DFT results

Calculations on Sn2Ge4SeTe5 (space group P3m1, trigonal) with PET-MAD-S 1.6 (machine-learned potential) yield a volume of 28.9 Å³/atom. With PBEsol, we obtain for Ga3AlNSb3 (space group Pmm2, orthorhombic) a volume of 23.4 Å³/atom. Calculations on Mg4ZnCdS6 (space group C2/m) (at 5 GPa) with r²SCAN yield a volume of 16.9 Å³/atom. Calculations on BaAu2SnS4 (space group I222, orthorhombic) with PET-OMat-S (machine-learned potential) yield a volume of 27.7 Å³/atom. With rVV10, we obtain for BSeCl (space group Amm2, orthorhombic) a volume of 24.0 Å³/atom. Calculations on InAl2P2Sb (space group Imm2) with HSE06 yield a volume of 24.8 Å³/atom. In the lab, unstrained Al4SiC4 (P63mc) shows a volume of 11.20 Å³/atom (298 K, diffraction). Calculations on alpha-Al4SiC4 (uniaxial [1-100] strain of +3%) with PET-OMat-S+D3(BJ) (machine-learned potential) yield a volume of 11.3 Å³/atom. Calculations on Rh5Zn (space group P4/mmm, tetragonal) ((001) biaxial strain, ε = +1.6%) with HSE06 yield a volume of 13.7 Å³/atom. With PET-OMat-S (machine-learned potential), we obtain for CaHfN2 (space group R-3m, rhombohedral) a volume of 16.2 Å³/atom. With LDA, we obtain for TiPdNiGa (space group F-43m, cubic) a volume of 13.2 Å³/atom. Calculations on YZnSi (space group I41md, tetragonal) with N12 yield a volume of 18.7 Å³/atom. Calculations on MgWPt2 (space group P4/mmm) with PBEsol yield a volume of 15.3 Å³/atom.